DFT results

Task: estimate the r²SCAN result for YBe2Al2 (space group I4/mmm).
Answer: magnetic moment per atom 0.0 μ_B/atom

Task: estimate the HSE06 result for CaIn2Mg (space group Fm-3m).
Answer: magnetic moment per atom 0.0 μ_B/atom

Q: What does r²SCAN give for Bi2O2Se (bismuth oxyselenide) (space group P-3)?
A: The heat of formation is -1.0 eV atom⁻¹.
When Bi2O2Se (I4/mmm) is measured, the formation enthalpy is -437.7 kJ/mol, or -0.9072 eV/atom (298 K, temperature dependence of measured decomposition pressure).

Q: What does r²SCAN give for AgHgPS4 (space group Pc)?
A: The hole effective mass in the heaviest direction is 1.62 m_e, the splitting between the top two valence bands at the VBM is 0.43 eV, the smallest direct gap between the first and second conduction bands near the band edge is 0.29 eV and the smallest separation ΔE_min to the next band for near-edge hole states is 0.29 eV.

Task: estimate the r2SCAN, of the electrons alone, at long wavelengths result for ZrGeO4 (zirconium orthogermanate) (space group I41/a).
Answer: n 2.129 and linear birefringence 0.057

Task: estimate the a relaxation time of 10 fs in r2SCAN with spin-orbit coupling result for PbPtCl6 (lead chloroplatinate) (space group R-3m).
Answer: peak thermoelectric power factor (PF) for electrons at 600 K with a constant relaxation time of 10 fs 53.2 μW/(cm K²) and power factor S²σ at optimal hole doping at 600 K for a relaxation time of 10 fs 25.8 μW/(cm K²)

Task: estimate the r²SCAN result for AuCu3-type Tl3Yb.
Answer: heat of formation -0.3 eV atom⁻¹
Experimentally, it has a formation enthalpy of -26.21 kcal/mol, or -0.2841 eV/atom (AuCu3 type, 298 K, DTA).

Task: estimate the r²SCAN result for RhZn (space group Pm-3m).
Answer: mean atomic volume 13 Å3/atom

Q: What does r2SCAN+rVV10 give for cubic caesium antimonide?
A: The hole effective mass in the heaviest direction is 0.96 m_e, the splitting between the top two valence bands at the VBM is 0.00 eV, the minimum energy separation to the next conduction band for states near the CBM is 0.00 eV, the smallest separation ΔE_min to the next band for near-edge hole states is 0.00 eV, the absolute CBM offset between spin channels is 0.00 eV and the absolute VBM offset between spin channels is 0.00 eV.

Task: estimate the G0W0@r2SCAN (with r2SCAN's spin-orbit coupling added) result for B2O6RbSb (space group Cc).
Answer: calculated smallest direct gap from G0W0 with spin-orbit coupling 6.31 eV and calculated ΔEg (direct minus fundamental, SOC-corrected G0W0) 0.28 eV

Task: estimate the r2SCAN+rVV10 result for LiAgTe (space group P4/nmm).
Answer: heat of formation -0.6 eV atom⁻¹

Q: What does r²SCAN give for W2Tc2Al11 (space group P-1)?
A: The mean atomic volume is 15 Å3/atom.

Task: estimate the r²SCAN result for TaO(PO4) (tantalum oxide phosphate) (space group P-4m2).
Answer: mean atomic volume 12 Å3/atom
As measured, TaO(PO4) (P21/c) has a volume of 14.08 Å³/atom (diffraction).

Task: estimate the a learned potential, harmonic, on a structure that the potential relaxed and DFT didn't result for Na3PO4 (tribasic sodium phosphate) (space group Pnma).
Answer: frequency of the softest zone-centre optic mode with a machine-learning interatomic potential (negative when imaginary) 44 cm⁻¹, MLIP highest zone-center phonon frequency without the non-analytical correction 1115 cm⁻¹, lowest phonon frequency at cell-doubling wavevectors from a machine-learning potential (negative if imaginary) 31 cm⁻¹, imaginary soft-mode frequency from an ML potential (most negative value, 0 if none) 0 cm⁻¹, MLIP maximum phonon frequency 1122 cm⁻¹ and first moment of the normalised phonon DOS from a machine-learned potential 405 cm⁻¹

Task: estimate the HSE06+D3 result for Cl6Cs2NaSb double perovskite (space group Fm-3m).
Answer: magnetic moment per atom 0.0 μ_B/atom

Q: What does PBEsol give for CuS (cupric sulfide) (space group Amm2)?
A: The mean atomic volume is 16 Å3/atom.
As measured, CuS (P63/mmc) has a volume of 16.97 Å³/atom (diffraction).